DFT results

We ran r2SCAN+rVV10 on monoclinic RbSb (P2₁/c, monoclinic) and found that its formation energy is -0.57 eV/atom. Experiment gives RbSb (P212121) a formation enthalpy of -100 kJ/mol (298.15 K, National Bureau of Standards selected value). We ran r2SCAN+U on triclinic BaCrP₂O₇ (P1̄, triclinic) and found that its formation energy is -2.75 eV/atom. When orthorhombic Sr₂Pr₂NiCrO₈ (Amm2, orthorhombic) is calculated with r2SCAN+rVV10, the formation energy is -2.93 eV/atom. When orthorhombic LaTa₂N₄ (Pnma, orthorhombic) is calculated with r2SCAN meta-GGA, the formation energy is -1.42 eV/atom. We ran r2SCAN meta-GGA on rhombohedral Sc₁₆AlGe₁₅O₅₆ (R3̄m, rhombohedral) and found that its formation energy is -2.79 eV/atom. We ran r2SCAN meta-GGA on Pt3Al (Pm-3m) (no spin) and found that its formation energy is -0.72 eV/atom. In experiments on Pt3Al (P4/mbm), the formation enthalpy is -280 kJ/mol (quoted from the de Boer 1988 and Pretorius 1991 compilations). When Heusler TbPd₂Sn is calculated with r2SCAN meta-GGA, the formation energy is -0.90 eV/atom. We ran DFT (PBEsol) on hexagonal SrCuBi (P6₃/mmc, hexagonal) and found that its formation energy is -0.54 eV/atom. We ran HSEsol on Cu12Nb3AsTe16 (I-43m) and found that its formation energy is -0.28 eV/atom. When C15 YIr₂ is calculated with r2SCAN meta-GGA, the formation energy is -0.87 eV/atom. Measurements on it find a formation enthalpy of -0.616 eV per atom (give or take 0.029, by direct-synthesis calorimetry). We ran r2SCAN meta-GGA on monoclinic Ag₂Au₂In (C2/c, monoclinic) and found that its formation energy is -0.13 eV/atom. When beta-K₂CrO₄ (non-spin-polarized) is calculated with r2SCAN meta-GGA, the formation energy is -2.15 eV/atom. Experimentally, K2CrO4 (Pnma) has a formation enthalpy of -1403.7 kJ/mol (298 K). When orthorhombic CuBe₃₁O₃₂ (Fmm2, orthorhombic) is calculated with r2SCAN meta-GGA, the formation energy is -2.87 eV/atom. We ran r2SCAN meta-GGA on trigonal V₂Mn₄Al₃ (P3̄m1, trigonal) and found that its formation energy is -0.34 eV/atom. When monoclinic Nd₂Si₂O₇ (P2₁/c, monoclinic) is calculated with r2SCAN meta-GGA, the formation energy is -3.45 eV/atom. We ran r2SCAN meta-GGA on rhombohedral Mg₈NiAl₁₅O₃₂ (R3̄m, rhombohedral) and found that its formation energy is -3.15 eV/atom.